DFT results

rhombohedral Cs3Ag3P2 (No. 166)
functional: PBEsol
atomic volume: 30.3 Å3/atom

antimony(III) sulfide, freestanding sheet, uniaxial strain of +1.6% parallel to the shortest primitive vector, no Poisson relaxation
functional: PBEsol
CBM depth below vacuum: 4.38 eV

trigonal Cd2Zn4S5Se (No. 156)
functional: r2SCAN
lattice parameter along the a axis: 3.934 Å
c: 19.65 Å
theoretical density: 4.576 g/cm^3
mean nearest-neighbor separation: 2.394 Å

CH4N2S (Pmc21)
functional: HSE06+D3
lattice parameter along the a axis: 8.454 Å
lattice parameter b: 5.492 Å
c: 7.511 Å
theoretical density: 1.450 g/cm^3
mean nearest-neighbor separation: 1.139 Å
shortest N–neighbor distance in the first coordination shell: 1.010 Å
measured: a = 8.519 Å (123 K, diffraction, on the paper's own axes)

orthorhombic PtRh3Al (No. 44)
functional: SevenNet-l3i5 (machine-learned potential)
remark: doubtful: it relaxed to a cell whose proportions differ from the given one's by over 8%
shear modulus (VRH average): 46.08 GPa
VRH Young's modulus: 129.1 GPa
Poisson's ratio from the Hill-averaged bulk and shear moduli: 0.401
polycrystalline longitudinal elastic wave velocity vl: 4.785 km s⁻¹
polycrystalline transverse sound velocity: 1.947 km s⁻¹
Debye temperature (elastic): 269.1 K

hexagonal HfWN2 (No. 174), +1.6% equibiaxial strain in (10-10), other strain components zero
functional: MS1
D(E) averaged from about 0.4 eV below to about 0.4 eV above EF: 0.176 states/eV per atom

orthorhombic nitrosyl bromide (No. 62)
functional: r2SCAN+D3(BJ)
shear modulus (VRH average): 5.32 GPa
VRH Young's modulus: 13.82 GPa
Poisson's ratio from the Hill-averaged bulk and shear moduli: 0.300

Y2NiO4 (I4/mmm)
functional: HISS
atomic volume: 11.8 Å3/atom

monoclinic RbZn2Br5 (No. 5), at the lattice parameters of RbZn2I5
functional: SOGGA
remark: doubtful
hole effective mass (harmonic mean over directions): 2.193 m0

monoclinic YHfFe2CGe2 (No. 8), under 5 GPa pressure
functional: r2SCAN
d_max from Y to its first coordination shell: 2.551 Å
change in cell volume: -2.994 %

ScHfTi2N4 (P2/m)
functional: r2SCAN
heat of formation: -2.05 eV/atom

rhombohedral K2ScTlCl6 (No. 146), ordering with R3 symmetry, 100% of pairs unlike
functional: PBEsol
atomic volume: 30.7 Å3/atom

monoclinic Cd3S2Te (No. 8), (001) plane strained biaxially by +3%
functional: HSE06
electron effective mass: 0.14 m0

rhombohedral IrCo6 (No. 166)
functional: SevenNet-l3i5 (machine-learned potential)
atomic volume: 11.8 Å3/atom

TaPd6Zn (P4/mmm), at 12 GPa
functional: PBEsol
calculated E_gap: 0.00 eV

tetragonal AgAlHfSe4 (No. 82)
functional: SCAN
remark: doubtful: it includes the strain energy of another functional's geometry
heat of formation: -0.89 eV/atom

Pd7Cd (Fm-3m), -2.4% biaxial strain in the (110) plane
functional: PBEsol
D(E) averaged from about 0.2 eV below to about 0.2 eV above EF: 1.343 states/eV per atom
strain energy Es: 13.52 meV/atom
average in-plane normal stress (+ tensile, − compressive): -6.101 GPa

triclinic SrSbS4 (No. 2)
functional: r2SCANh
calculated smallest direct gap: 1.833 eV

rhombohedral NaScS2 (No. 166), +1.5% axial strain in the [11-20] direction
functional: optPBE-vdW
atomic volume: 20.5 Å3/atom

tetragonal TiFe2In (No. 123)
functional: LDA
net spin moment: 0.22 μB/atom

triclinic MnFeAu4Pd3 (No. 2), ordering with P-1 symmetry, 67% of pairs unlike
functional: PBEsol
D(E) averaged from about 0.4 eV below to about 0.4 eV above EF: 0.557 states/eV per atom
spin polarization near the Fermi level: -42.49 %
largest atomic spin magnetic moment: 3.953 μ_B
total-energy difference E − E(ordered Cm): -1.203 meV/atom

orthorhombic Y2FeC (No. 71), (001) plane strained biaxially by -1%
functional: PBEsol
lattice parameter along the a axis: 3.464 Å
lattice parameter b: 3.596 Å
c: 12.78 Å
theoretical density: 5.125 g/cm^3
mean nearest-neighbor separation: 2.098 Å
shortest Fe–neighbor distance in the first coordination shell: 1.798 Å

In3P2Sb (I4/mmm), at 1 GPa
functional: r2SCAN-L
D(E) averaged from about 0.2 eV below to about 0.2 eV above EF: 0.526 states/eV per atom

hexagonal UCoAl4 (No. 189), +3% axial strain in the [0001] direction
functional: LDA
D(E) averaged from about 0.4 eV below to about 0.4 eV above EF: 1.283 states/eV per atom
spin polarization near the Fermi level: 37.69 %
largest atomic spin magnetic moment: 1.282 μ_B

Zn2SnGeAs4 (Fmm2)
functional: r2SCAN
total-energy difference E − E(ordered I-4): 6.207 meV/atom

2H-MoS2 (P63/mmc), at 2 GPa
functional: RPA@r2SCAN
enthalpy relative to the 1T phase: -301.0 meV/atom

Gd2S3-type yttrium(III) oxide, -2% axial strain in the [010] direction
functional: HSE06
d_max from O to its first coordination shell: 2.733 Å
average transverse strain: 0.521 %

W6Cu7 (R-3m), +3% uniaxial strain along [1-100]
functional: SevenNet-0 (machine-learned potential)
atomic volume: 13.4 Å3/atom

ZrWS3Se (Pm)
functional: TM
D(E) averaged from about 0.2 eV below to about 0.2 eV above EF: 0.553 states/eV per atom

Pb6CdSnS8 (P2/m)
functional: SevenNet-0 (machine-learned potential)
heat of formation: -0.52 eV/atom

monoclinic Ba5YO6 (No. 12)
functional: PBEsol
heat of formation: -2.70 eV/atom

rhombohedral CdFeC2O6 (No. 148), AFM stacking of FM (10-11) layers
functional: PBEsol
largest atomic spin magnetic moment: 3.437 μ_B